First-principles data

Mg3Zn5Se4Te4 [Pm]; evGW@r²SCAN; calculated maximum bandgap in the neighbourhood of the Fermi energy 2.558 eV; calculated energy gap between occupied and unoccupied states 2.558 eV
LaFBrI [R3m], Te substituting for I, 1 in 7; rVV10; calculated maximum bandgap in the neighbourhood of the Fermi energy 1.980 eV; calculated energy gap between occupied and unoccupied states 0.000 eV
Na2BeGeSe4 [I-4], Al substituting for Ge, 1 in 4; DFT-HSE06 (remark: doubtful: the run may have ended in a false, metastable or unconverged electronic or spin state); calculated maximum bandgap in the neighbourhood of the Fermi energy 2.752 eV
Bi2SbGaTe6, point defect S_Te (site 5 of 6) in a sheet, 1 out of 12; r²SCAN+SOC (remark: doubtful: the cells may differ in a second way, such as a distortion that only some of them made, so their differences needn't come from the stated change); calculated maximum bandgap in the neighbourhood of the Fermi energy 0.496 eV
ilmenite-type NiTiO3, point defect La_Ti, 1 out of 8; PBE0 (remark: not the ground state); calculated maximum bandgap in the neighbourhood of the Fermi energy 3.571 eV; calculated energy gap between occupied and unoccupied states 0.000 eV; total spin magnetic moment of the cell 15 μB; largest local magnetic moment (spin contribution) 1.731 μB
AlB6N7 [C2], neutral point defect H_i, simulation box of 56 atoms; mBEEF; calculated maximum bandgap in the neighbourhood of the Fermi energy 3.116 eV; calculated energy gap between occupied and unoccupied states 1.001 eV
Rb2PdF3Br [Amm2], neutral Pd vacancy, 28-atom cell; DFT-PBEsol; calculated maximum bandgap in the neighbourhood of the Fermi energy 1.948 eV; calculated energy gap between occupied and unoccupied states 0.228 eV
InGaSe2 [P-6m2], Cl substituting for Se (site 2 of 4), 1 in 24; HSE06+D3(BJ) (remark: doubtful); calculated maximum bandgap in the neighbourhood of the Fermi energy 1.010 eV
CdZn3S2Se2 [Cm], point defect Au_Cd, 1 out of 4; DFT-HSE06; calculated maximum bandgap in the neighbourhood of the Fermi energy 2.053 eV
Zr2TiGeO8 [C2/m], neutral O vacancy (next to 1 Ge, 1 Ti and 1 Zr), 36-atom cell; DD-r²SCANH; calculated maximum bandgap in the neighbourhood of the Fermi energy 2.804 eV; calculated energy gap between occupied and unoccupied states 2.804 eV
monoclinic InVO4 [C2/m]; evGW@r²SCAN; calculated maximum bandgap in the neighbourhood of the Fermi energy 6.058 eV; calculated energy gap between occupied and unoccupied states 6.058 eV
Pb5CdSe3Te3 [Pmm2], point defect Al_Pb (site 3 of 5), 1 out of 10; DFT-HSE06; calculated maximum bandgap in the neighbourhood of the Fermi energy 0.671 eV; calculated energy gap between occupied and unoccupied states 0.000 eV
ScAg3As2O7N [Cm], distant pair; DFT-HSE06 (remark: doubtful); calculated maximum bandgap in the neighbourhood of the Fermi energy 1.406 eV; calculated energy gap between occupied and unoccupied states 1.406 eV
half-Heusler HfRhAs [F-43m], neutral point defect V_Rh, simulation box of 24 atoms; DFT (LDA); calculated maximum bandgap in the neighbourhood of the Fermi energy 0.263 eV; calculated energy gap between occupied and unoccupied states 0.000 eV
mullite-type Bi2Al4O9, point defect Ti_Al (6-fold site), 1 out of 8; HSEsol; calculated maximum bandgap in the neighbourhood of the Fermi energy 2.807 eV; calculated energy gap between occupied and unoccupied states 1.093 eV; total spin magnetic moment of the cell 1 μB; largest local magnetic moment (spin contribution) 0.732 μB
SrNiTeO6 [P312], neutral point defect V_O, simulation box of 27 atoms; DFT-HSE06; calculated maximum bandgap in the neighbourhood of the Fermi energy 2.640 eV; calculated energy gap between occupied and unoccupied states 2.640 eV; total spin magnetic moment of the cell 2 μB; largest local magnetic moment (spin contribution) 0.883 μB
Mg2AgAlS4 [I-42m]; GAM; calculated maximum bandgap in the neighbourhood of the Fermi energy 2.790 eV; calculated energy gap between occupied and unoccupied states 2.790 eV
MgCdZn2O4 [Cmmm]; DD-r²SCANH; calculated maximum bandgap in the neighbourhood of the Fermi energy 3.483 eV; calculated energy gap between occupied and unoccupied states 3.483 eV
Pb2OClI [C2/m], point defect N_O, 1 out of 6; DFT-PBEsol; calculated maximum bandgap in the neighbourhood of the Fermi energy 1.499 eV; calculated energy gap between occupied and unoccupied states 0.000 eV
enargite-type Cu3PSe4, point defect Sn_Se (site 2 of 3), 1 out of 16; DFT-HSE06; calculated maximum bandgap in the neighbourhood of the Fermi energy 0.302 eV; calculated energy gap between occupied and unoccupied states 0.212 eV [measured: undoped Cu3PSe4 (Pmn21): band gap = 1.4 eV (powder, 295 K, diffuse reflectance)]
MnSe [I-4m2], Fe substituting for Mn, 1 in 16; DFT-HSE06 (remark: doubtful); calculated maximum bandgap in the neighbourhood of the Fermi energy 3.160 eV [measured: undoped MnSe (NaCl type, Fm-3m): band gap = 2.5 eV]
fergusonite YNbO4, point defect Te_Nb, 1 out of 8; DFT (LDA); calculated maximum bandgap in the neighbourhood of the Fermi energy 1.784 eV; calculated energy gap between occupied and unoccupied states 0.178 eV [measured: undoped YNbO4 (monoclinic fergusonite, C2/c): band gap = 4.56 eV (powder, 300 K, diffuse reflectance)]
Fr3FeF6 [Fm-3m], point defect Zn_Fe, 1 out of 4; DFT-r2SCAN (remark: doubtful: the moment doesn't fit the electron count, so bands are partly filled on this k-mesh); calculated maximum bandgap in the neighbourhood of the Fermi energy 2.355 eV; calculated energy gap between occupied and unoccupied states 0.000 eV
post-perovskite MgGeO3 [Cmcm], vanadium substituting for Ge, 1 out of 6; GW (G0W0@r²SCAN); calculated maximum bandgap in the neighbourhood of the Fermi energy 2.512 eV; calculated energy gap between occupied and unoccupied states 2.512 eV [measured: undoped MgGeO3 (Pbca): optical gap = 5.68 eV (polycrystal, 295 K, diffuse reflectance)]